Within r2SCAN+D3(BJ)-ATM, LuSi2TaO8 [#119] is found to have a mean atomic volume of 10.7 Å3/atom. Within DFT (PBEsol), LaFe2 [#227] (spins ferromagnetic) is found to have a mean atomic volume of 16.3 Å3/atom. Within DFT (PBE), SrMn2As2 [#164] (remark: not the ground state; doubtful) is found to have a mean atomic volume of 21.9 Å3/atom. Ni3Al4 [C2/m] (+1% uniaxial strain along [001]) was studied in PET-OMAD-S (machine-learned potential), where its mean atomic volume equals 14.1 Å3/atom. GeSnO4 [#109] was studied in rigid-ion Morse (force field), where its mean atomic volume equals 10.7 Å3/atom. Within DFT (PBE), SiGe [#11] (+1% biaxial strain in the (001) plane) is found to have a mean atomic volume of 22.4 Å3/atom. Within r2SCAN meta-GGA, YSc2As3 [#123] is found to have a mean atomic volume of 22.1 Å3/atom. Within SevenNet-0 (machine-learned potential), MgZnF4 [#65] is found to have a mean atomic volume of 11.8 Å3/atom. Within SevenNet-0 (machine-learned potential), Mg2OsH6 [#225] is found to have a mean atomic volume of 8.3 Å3/atom. Within DFT (PBE), Mg7SiN6 [Ibam] is found to have a mean atomic volume of 11.6 Å3/atom. Within PET-OMat-S (machine-learned potential), CaSnMoO6 [P312] is found to have a mean atomic volume of 13.8 Å3/atom. Within r2SCAN meta-GGA, MgZnO2 [#166] is found to have a mean atomic volume of 9.5 Å3/atom. GeSi5 [#6] was studied in MACE-MPA-0 (machine-learned potential), where its mean atomic volume equals 20.9 Å3/atom. Na2Zn2O3 [P43212] (-1% biaxial strain in the (100) plane) was studied in r2SCAN meta-GGA, where its mean atomic volume equals 12.6 Å3/atom. In the lab, unstrained Na2Zn2O3 (P21/c) shows a volume of 12.91 Å³/atom (diffraction). Within r2SCAN meta-GGA, TiTaCN [#123] is found to have a mean atomic volume of 10.4 Å3/atom. 4H-elemental silver [#194] was studied in EAM (force field), where its mean atomic volume equals 17.2 Å3/atom. In experiments on it, the volume is 18.04 Å³/atom (diffraction).